CrAs (space group Pnma) by LAK (remark: in its own antiferromagnetic order) → total magnetic moment per atom 0.00 μB/atom; vs experiment: CrAs (zincblende, F-43m): saturation moment per atom 1.5 μB (film, 300 K, epitaxial on GaAs(001), field in plane, SQUID magnetometry)
cubic Laves phase Pt2Gd by rev-vdW-DF2 (remark: in its own antiferromagnetic order) → total magnetic moment per atom 0.00 μB/atom; vs experiment: net moment 2.33 μB/atom (roughly, by magnetic measurements)
jacobsite (Mn ferrite) by r2SCAN+D4 → total magnetic moment per atom 0.71 μB/atom; vs experiment: saturation moment per atom 0.714 μB (extrapolated to 0 K)
Fe3Al2Si3O12 (space group Ia-3d) by vdW-DF-cx (remark: in its own antiferromagnetic order) → total magnetic moment per atom 0.00 μB/atom
half-Heusler titanium cobalt antimonide (space group F-43m) by PBEsol → total magnetic moment per atom 0.00 μB/atom
δ-titanium dihydride (space group Fm-3m) by vdW-DF2 → total magnetic moment per atom 0.03 μB/atom
rutile-type chromium dioxide by HSEsol → total magnetic moment per atom 0.67 μB/atom; vs experiment: saturation moment per atom 0.677 μB (extrapolated to 0 K)
corundum-type Nb2Co4O9 by r2SCANh (remark: in its own antiferromagnetic order) → total magnetic moment per atom 0.00 μB/atom
Al2Co3Si3O12 (space group Ia-3d) by BLYP (remark: in its own antiferromagnetic order) → total magnetic moment per atom 0.00 μB/atom
gamma′-Ni3Al (space group Pm-3m) by r²SCAN → total magnetic moment per atom 0.23 μB/atom; vs experiment: saturation moment per atom 0.0563 μB (magnetization measurement)
nickel(II) carbonate (space group R-3c) by PBE0 (remark: in its own antiferromagnetic order) → total magnetic moment per atom 0.00 μB/atom
ferric oxychloride (space group Pmmn) by r2SCAN+D3 (remark: in its own antiferromagnetic order) → total magnetic moment per atom 0.00 μB/atom
strontium ytterbium niobium oxide (Sr2YbNbO6) (space group P2_1/c) by RPBE → total magnetic moment per atom 0.10 μB/atom
Ni31Si12 (space group P321) by optB86b-vdW → total magnetic moment per atom 0.00 μB/atom
rhombohedral chromium(III) bromide by rev-vdW-DF2 → total magnetic moment per atom 0.75 μB/atom; vs experiment: saturation moment per atom 0.7125 μB (single crystal, 2 K, magnetometry)
rutile cobalt fluoride by PBE+D3 (remark: D3 may have made this false; in its own antiferromagnetic order) → total magnetic moment per atom 0.00 μB/atom
NaCl-type cerium monosulfide by B3LYP (remark: in its own antiferromagnetic order) → total magnetic moment per atom 0.00 μB/atom
TiFe (space group Pm-3m) by vdW-DF2 → total magnetic moment per atom 0.00 μB/atom
YFe3 intermetallic (space group R-3m) by PBEsol → total magnetic moment per atom 1.20 μB/atom; vs experiment: saturation moment per atom 1.31 μB
NaMnF3 (space group Pnma) by PBE+U (remark: in its own antiferromagnetic order) → total magnetic moment per atom 0.00 μB/atom
gillespite I (FeBaSi4O10) by r2SCAN0 (remark: in its own antiferromagnetic order) → total magnetic moment per atom 0.00 μB/atom
cerium osmium phosphide (CeOs4P12) (space group Im-3) by r2SCAN0 → total magnetic moment per atom 0.00 μB/atom
barium manganese phosphide (BaMn2P2) (space group I4/mmm) by optB88-vdW (remark: in its own antiferromagnetic order) → total magnetic moment per atom 0.00 μB/atom
cesium manganese tribromide (space group P6_3/mmc) by revPBE+D3 (remark: D3 may have made this false; in its own antiferromagnetic order) → total magnetic moment per atom 0.00 μB/atom